Band gap: calculated and measured

### cubic perovskite BaTiO3
| source | value | notes |
|---|---|---|
| GW (G₀W₀@PBEsol) | 3.15 eV | calculated |
| GW (G₀W₀@r2SCAN) | 3.20 eV | calculated |
| HSE06 hybrid DFT | 3.18 eV | calculated |
| measured | 3.41 eV | thermal gap from high-temperature equilibrium conductivity (above 600 C), conductivity minimum vs PO2 |

### Cu3VO4 (I-42m)
| source | value | notes |
|---|---|---|
| DFT (PBE) | 0.11 eV | calculated |
| DFT-LDA | 0.15 eV | calculated |
| PBE0 | 2.53 eV | calculated |
| measured | 1.17 eV | optical gap, roughly, at an unstated temperature, by diffuse reflectance, on a powder |

### matlockite (PbClF)
| source | value | notes |
|---|---|---|
| DFT (PBE) | 3.46 eV | calculated |
| DFT (PBEsol) | 3.35 eV | calculated |
| r2SCAN meta-GGA | 3.91 eV | calculated |
| measured | 5.2 eV | single crystal, reflection spectroscopy |
| measured | 4.59 eV | optical gap, single crystal, transmission edge |

### Ag2SO3 (P21/c)
| source | value | notes |
|---|---|---|
| GW (G₀W₀@r2SCAN) | 3.87 eV | calculated |
| HSE06 hybrid DFT | 3.51 eV | calculated |
| DFT-LDA | 2.12 eV | calculated |
| measured | 3.31 eV | optical gap, powder, UV-vis diffuse reflectance |

### CaPtIn2 (Cmcm)
| source | value | notes |
|---|---|---|
| DFT (PBEsol) | 0.00 eV | calculated |
| r2SCAN meta-GGA | 0.00 eV | calculated |
| HSE06 hybrid DFT | 0.00 eV | calculated |
| measured | 0 eV | metallic, no gap |

### CeRuSi3 (I4mm)
| source | value | notes |
|---|---|---|
| HSE06 hybrid DFT | 0.00 eV | calculated |
| r2SCAN meta-GGA | 0.00 eV | calculated |
| DFT (PBEsol) | 0.00 eV | calculated |
| measured | 0 eV | a metal, no gap |

### UAsS (P4/nmm)
| source | value | notes |
|---|---|---|
| r2SCAN meta-GGA | 0.00 eV | calculated |
| DFT-LDA | 0.00 eV | calculated |
| DFT (PBE) | 0.00 eV | calculated |
| measured | 0 eV | a metal, no gap |

### LaZn (Pm-3m)
| source | value | notes |
|---|---|---|
| r2SCAN meta-GGA | 0.00 eV | calculated |
| DFT (PBEsol) | 0.00 eV | calculated |
| DFT-LDA | 0.00 eV | calculated |
| measured | 0 eV | B2, a metal, no gap |